Simulation summary

As measured, VLi3O4 (Pmn21) has a volume of 10.65 Å³/atom (diffraction). At the LDA level, orthorhombic VLi3O4 [Pmn21, no. 31] shows a mean atomic volume of 10 Å³ per atom.
At the PBE level, rhombohedral Pd4ZrCaAs2 [R-3m, no. 166] (under 2 GPa) shows an electronic DOS in a window of about ±0.2 eV centered on the Fermi energy of 0.160 states/eV per atom.
Experiment gives unstrained MgO (Fm-3m) a band gap of 7.7 eV (direct, optical). At the GW (G0W0@PBE) level, wurtzite MgO [P63mc] (+2.25% biaxial strain in the (0001) plane) shows a calculated lowest direct bandgap of 5.297 eV.
At the r2SCAN level, beta-tridymite SiO2 ((10-10) biaxial strain, ε = +1.6%) shows an average in-plane stress (σ_xx + σ_yy)/2 (tensile > 0) of 3.927 GPa.
At the PBE level, orthorhombic GaInSc2N4 [Pmm2, no. 25] ((001) biaxial strain, ε = -0.5%) shows a unit-cell edge length a of 3.191 Å, a lattice parameter b of 4.532 Å, a cell length c of 6.338 Å, a density of 5.987 g/cm³, a mean nearest-neighbour distance of 2.210 Å and a smallest first-neighbour distance of gallium of 2.181 Å.
According to SevenNet-l3i5 (machine-learned potential), tetragonal AlRu2W [P4/mmm, no. 123] (remark: doubtful: it relaxed to a cell whose proportions differ from the given one's by over 8%) has a lowest zone-center optical phonon frequency (negative if imaginary) of -93.46 cm-1.
In experiments on unstrained Sb2Te3 (rhombohedral, R-3m), the highest zone-centre phonon is 165 cm⁻¹ (Raman spectroscopy). According to LDA, rhombohedral Sb2Te3 [R-3m, no. 166] (+1.5% strain along [11-20], no Poisson relaxation) (remark: without LO-TO splitting) has a highest optical phonon frequency at Γ of 164 cm-1.
At the PET-MAD-S 1.6 (machine-learned potential) level, orthorhombic Al3PAs2 [Imm2, no. 44] (remark: without LO-TO splitting) shows a highest optical phonon frequency at Γ of 413 cm-1.
According to PBE, hexagonal NbTaSc2N4 [P-6m2, no. 187] (P-6m2 atomic arrangement with 40% mixed pairs) has a mean atomic volume of 11 Å³ per atom.
At the LDA level, Y2BiO2 [I4/mmm] (remark: doubtful) shows an electronic DOS in a window of about ±0.2 eV centered on the Fermi energy of 0.119 states/eV per atom.
According to PBEsol, tetragonal SnFe4Ti2C [P4/mmm, no. 123] has a mean atomic volume of 11 Å³ per atom.
According to MEAM (force field), Co7Cu [C2/m] (+0.5% uniaxial strain along [001]) has a mean atomic volume of 11 Å³ per atom.
At the PET-OMAD-S (machine-learned potential) level, monoclinic WTa2C3 [C2/m, no. 12] ((001) biaxial strain, ε_∥ = +1%, ε_⊥ = 0) shows a strain energy E_s of 4.776 meV per atom and an average in-plane stress (σ_xx + σ_yy)/2 (tensile > 0) of 7.020 GPa.
According to rev-vdW-DF2, monoclinic GaI [C2/m, no. 12] has a mean atomic volume of 34 Å³ per atom.
At the PBEsol level, orthorhombic GaAuSc2Ge2 [Pmm2, no. 25] shows an electronic DOS in a window of about ±0.2 eV centered on the Fermi energy of 0.456 states/eV per atom.
According to MACE-MPA-0 (machine-learned potential), CaBrCl [P2/m] (+1.2% biaxial strain in the (001) plane) has a mean atomic volume of 32 Å³ per atom.
According to r2SCAN, rhombohedral ordered HgSe0.5Te0.5 [R-3m, no. 166] (under 1.5 GPa) has an electronic DOS in a window of about ±0.2 eV centered on the Fermi energy of 0.554 states/eV per atom and a mean carrier speed at the Fermi energy of 6.077 10⁵ m/s.
Experimentally, unstrained Mg3P2 (Pn-3m) has a volume of 20.75 Å³/atom (diffraction). According to SevenNet-0 (machine-learned potential), cubic Mg3P2 [Pn-3m, no. 224] ((111) biaxial strain, ε = +1.5%) has a mean atomic volume of 23 Å³ per atom.
According to r2SCAN, KLaZr2O6 [P4/mmm] (on the lattice of KLaTi2O6) has a lowest zone-center optical phonon frequency (negative if imaginary) of -147.1 cm-1.
At the HSE06 level, wolframite-type ScTaO4 [P2/c] (+3% uniaxial strain along [001]) shows a calculated band gap E_g of 5.6 eV.
According to PBEsol, tetragonal AlCoFe2 [P4/mmm, no. 123] has an enthalpy of formation of -0.1 eV atom⁻¹.
According to HSE06, a sheet of Zr3TiS8 (on the lattice of HfZr3S8) has a VBM depth below vacuum of 7.0 eV.
In experiments on Si3N4 (amorphous), the band gap is 5.0 eV (approximate value). At the PBE0@PBE level, willemite-II Si3N4 [I-43d, no. 220] shows a calculated band gap E_g of 6.2 eV.
According to PET-MAD-S 1.6 (machine-learned potential), TaWSi4 [Cmmm] (-2.25% uniaxial strain along [001]) has a lowest zone-center optical phonon frequency (negative if imaginary) of 165.9 cm-1.
At the PET-OMat-S+D3(BJ) (machine-learned potential) level, rhombohedral ordered AlAs0.5Sb0.5 [R3m, no. 160] ((0001) biaxial strain, ε_∥ = +1.6%, ε_⊥ = 0) (remark: without LO-TO splitting) shows a highest optical phonon frequency at Γ of 352 cm-1.
According to GFN1-xTB (tight binding), wurtzite SiGe [P63mc] has a mean atomic volume of 23 Å³ per atom.
According to MACE-MPA-0 (machine-learned potential), tetragonal ZrSi4GeN8 [I-4, no. 82] ((001) biaxial strain, ε = +0.8%) has a mean atomic volume of 11 Å³ per atom.
According to HSE06@PBE, monoclinic ZnCdP2S6 [C2, no. 5] ((001) biaxial strain, ε_∥ = +2%, ε_⊥ = 0) has a calculated lowest direct bandgap of 3.278 eV.
At the PBEsol level, monoclinic SnGeSi2O8 [P2/m, no. 10] ((001) biaxial strain, ε = -0.75%) shows a distance from Ge to its farthest first-shell neighbor of 1.923 Å and an out-of-plane strain ε_⊥ for the (001) orientation of 0.832 %.
According to PET-OMat-S (machine-learned potential), orthorhombic Al2Co3GeO8 [Imm2, no. 44] has a mean atomic volume of 10 Å³ per atom.
At the PBEsol level, MgZn2-type Al2Hf ((0001) biaxial strain, ε = +1.6%) shows an out-of-plane strain ε_⊥ for the (0001) orientation of -0.847 %.
At the LDA level, InGaS2 [P3m1] shows a directionally averaged hole effective mass (harmonic mean) of 0.253 m_e.